Calculated properties

Compound	Symmetry	System	Theory	Result	experiment
Fe5B3	I4/mcm, No. 140	-	r2SCAN with spin-orbit coupling in second variation	orbital moment of the most magnetic atom in r2SCAN 0.039 μB	-
PtVO4	Cmmm, No. 65	-	r2SCAN+U	formation energy -1.6 eV/atom	-
Mn3CoSi4	R3, No. 146	-	r2SCAN+DMFT at 600 K with a fixed double counting	magnetic ions' share of the states at the poorer edge of the gap by DMFT, taken as 0 if there is no gap or a wide band sets it 0.00 %	-
TiNbIr2	I4/mmm, No. 139	double counting: fixed, bands: pbesol, kelvin: 600	PBEsol+DMFT at 600 K with a fixed double counting	magnetic ions' share of the states at the poorer edge of the gap by DMFT, taken as 0 if there is no gap or a wide band sets it 0.00 %	-
MnAl2Si	P6_3/mmc, No. 194	-	r2SCAN	net magnetic moment 0.0 μB/atom	-
Cr2Rh5	C2/c, No. 15	-	r2SCAN	density 10.83 g/cm³; energy above competing phases 46 meV/atom; cohesive energy 4.99 eV/atom; states at Fermi level 1.08 per eV per atom	-
MgRuSn4	I4/mcm, No. 140	-	r2SCAN+rVV10	net magnetic moment 0.0 μB/atom	-
KZrS2F	Pnma	-	r2SCAN+rVV10	volume 24 Å³/atom	-
Sc5Co	Cmcm, No. 63	-	r2SCAN	formation energy -0.1 eV/atom	-
Sc4C3	I-43d, No. 220	-	diffusion Monte Carlo on cohesion (with LDA's fixed nodes, against r2SCAN)	correction by diffusion Monte Carlo to the cohesive energy -0.19 eV per atom	-
ZrFe6Ge4	R-3m	-	r2SCAN	formation energy -0.2 eV/atom	-
Mn5Ge3	P63/mcm	-	r2SCAN	largest atomic moment 3.45 μB; magnetisation 1.60 T; size of the spin polarisation at Fermi level 8 %; lead of parallel spins over the best other order 14 meV per magnetic atom	ordered moment 2.35 μB (hexagonal Mn5Si3-type (D8_8), powder, for Mn, 50 K, vibrating sample magnetometry), saturation magnetisation 1.24 T
rocksalt yttrium arsenide	-	-	r2SCAN+rVV10	net magnetic moment 0.0 μB/atom	-
hexagonal Mg2Ni	P6_222, No. 180	-	PBEsol+DMFT at 600 K with a fixed double counting, paramagnetic	paramagnet's gap by DMFT 0.0 eV; mass enhancement by DMFT 1.13; electronic heat capacity coefficient γ by DMFT, per formula unit 3.6 mJ/(mol K²); largest instantaneous local moment along one axis by DMFT 0.85 μB; paramagnet's largest lasting local moment along one axis by DMFT 0.04 μB	-
ruthenium tetraboride	Pmmn, No. 59	-	the RPA on formation and cohesion (on r2SCAN's orbitals)	cohesive energy by the RPA 5.84 eV per atom; formation energy by the RPA -0.05 eV per atom	-
Zr5HgPb3	P63/mcm	-	r2SCAN	shear modulus 59 GPa; Young's modulus 149 GPa	-